According to DFT (PBE), RuCoSi4 [P4/mmm, tetragonal] (at p = 8 GPa) has an atomic volume of 13.3 A^3/atom. At the r2SCAN meta-GGA level, Co3Ni2Si10 [C2/m, monoclinic] shows an atomic volume of 12.6 A^3/atom. At the DFT (PBEsol) level, CoAl7 [P2/m, monoclinic] (+1.5% biaxial strain parallel to (001)) shows a lattice parameter along the a axis of 4.790 angstrom, a cell length b of 2.849 angstrom, a length of lattice vector c of 8.824 angstrom, a volumetric mass density of 3.418 g/cc, a mean nearest-neighbour distance of 2.654 angstrom and a shortest Al–X distance (X in the first shell) of 2.560 angstrom. At the DFT (PBEsol) level, MgLaHg2 [Fm-3m, cubic] (+1% strain applied along the [110] axis) shows an electronic DOS in a window of about ±0.2 eV centered on the Fermi energy of 0.500 states/eV per atom and a mean Fermi velocity ⟨vF⟩ of 7.112 10⁵ m/s. According to SevenNet-0 (machine-learned potential), NiCu [Cmmm, orthorhombic] has an enthalpy of formation of 0.06 eV/atom. According to SevenNet-0+D3(BJ) (machine-learned potential), CdHg2Se3 [P3m1, trigonal] (remark: without LO-TO splitting) has a top zone-centre optical mode of 179 cm-1. According to DFT (PBEsol), CoNi4Si10 [Immm] (+1% biaxial strain in the (010) plane) has a distance from Si to its farthest first-shell neighbor of 2.689 angstrom and a relative change in the (010) interplanar spacing of -1.220 %. At the DFT (PBEsol) level, VMnB2 [Amm2, orthorhombic] shows an enthalpy of formation of -0.69 eV/atom. According to DFT-LDA, Hf2CN [R-3m, rhombohedral] has a lattice parameter along the a axis of 3.201 angstrom, a length of lattice vector c of 15.68 angstrom, a volumetric mass density of 13.71 g/cc and a mean nearest-neighbour distance of 2.259 angstrom. According to r2SCAN meta-GGA, CrMoC2 [Pmm2, orthorhombic] has an electronic DOS in a window of about ±0.2 eV centered on the Fermi energy of 0.263 states/eV per atom and a mean Fermi velocity ⟨vF⟩ of 4.128 10⁵ m/s. According to GFN1-xTB (tight binding), Mo2S3Se [P-3m1, trigonal] (+1% biaxial strain parallel to (0001)) (remark: doubtful: it relaxed to a cell whose proportions differ from the given one's by over 8%) has a CBM effective mass of 0.86 mₑ. According to DFT (PBE), MgZnSSe [R3m, rhombohedral] has an enthalpy of formation of -1.03 eV/atom. According to DFT (PBEsol), Hf3ZrO8 [C222, orthorhombic] (remark: doubtful) has a directionally averaged hole effective mass (harmonic mean) of 1.089 mₑ. At the DFT (PBE) level, TaNbCo4 [F-43m, cubic] shows an electronic DOS in a window of about ±0.2 eV centered on the Fermi energy of 1.514 states/eV per atom and a spin polarisation of the electronic states near the Fermi level of -7.12 %. According to revPBE+D3(BJ), MgCdZn2O4 [P3m1, trigonal] has a calculated bandgap energy of 0.40 eV. According to DFT (PBEsol), WMoN [I-4m2, tetragonal] has an enthalpy of formation of -0.34 eV/atom. At the DFT (PBEsol) level, Li2NbBiSe6 [R-3, rhombohedral] (at p = 3 GPa) shows a ΔV/V of -6.265 %. According to DFT (PBE), InAl3Sb4 [Pmm2] (-2.25% biaxial strain in the (100) plane, other dimensions held) has an elastic strain energy of 11.78 meV atom⁻¹ and a ⟨σ∥⟩ (tension positive) of -2.769 GPa. At the PBE0 level, Al3B5N8 [Pmm2, orthorhombic] shows a calculated bandgap energy of 4.92 eV. At the DFT (PBEsol) level, ZnY6SiN8 [Pm, monoclinic] shows an average nearest-neighbor distance at the 4-coordinate Y site of 2.275 angstrom. According to optB86b-vdW, filled skutterudite LaFe4As12 [Im-3] has a maximum site-projected spin moment of 0.221 Bohr magnetons. At the DFT (PBEsol) level, Zn5S4Se [R3m, rhombohedral] (-2% strain applied along the [0001] axis) shows an atomic volume of 19.7 A^3/atom. According to DFT (PBEsol), B19 TiPt [Pmma, orthorhombic] has an electronic DOS in a window of about ±0.2 eV centered on the Fermi energy of 0.986 states/eV per atom, a mean Fermi velocity ⟨vF⟩ of 3.414 10⁵ m/s, a Drude ħω_p (rms average over x, y and z) of 5.022 eV and an orientation-averaged ρλ product of 8.306 10⁻¹⁶ Ω m². According to DFT (PBE), Ni4AgCuSn2 [R-3m, rhombohedral] (+1.6% biaxial strain parallel to (0001)) has a relative change in the (0001) interplanar spacing of -1.123 %. According to DFT (PBE), In4GaAl2P7 [R3m, rhombohedral] (-3% strain applied along the [0001] axis) has a CBM effective mass of 0.16 mₑ. According to DFT (PBEsol), Hf3NbO8 [Amm2, orthorhombic] (remark: doubtful: a missing or small moment may come from starting with too little spin, or none) has an electronic DOS in a window of about ±0.4 eV centered on the Fermi energy of 0.347 states/eV per atom. According to PET-OMat-S (machine-learned potential), W4NbC5 [I4/mmm, tetragonal] has an atomic volume of 10.7 A^3/atom. According to SevenNet-l3i5 (machine-learned potential), Ta5VN6 [P-62m, hexagonal] has an arithmetic mean of the Voigt and Reuss shear moduli of 118.2 GPa, a VRH Young's modulus of 315.5 GPa, a single-crystal elastic constant C11 of 444.5 GPa, a single-crystal elastic constant C12 of 303.2 GPa, a single-crystal elastic constant C13 of 190.1 GPa and a single-crystal elastic constant C33 of 594.1 GPa. According to DFT-LDA, A15 V3Pt [Pm-3n] has an electronic DOS in a window of about ±0.2 eV centered on the Fermi energy of 1.392 states/eV per atom. At the SevenNet-l3i5 (machine-learned potential) level, Ta (elemental tantalum) [Im-3m, cubic] shows an atomic volume of 18.3 A^3/atom. When it is measured, the volume is 18.06 Å³/atom (diffraction). According to DFT (PBE), SnSiS [P4/nmm] (remark: doubtful: it relaxed to a cell whose proportions differ from the given one's by over 8%) has an electronic DOS in a window of about ±0.2 eV centered on the Fermi energy of 0.265 states/eV per atom. According to r2SCAN meta-GGA, AuCu5Sn6 [P-3m1] (+1.5% uniaxial strain along [0001]) has a mean ε_trans of -0.366 %.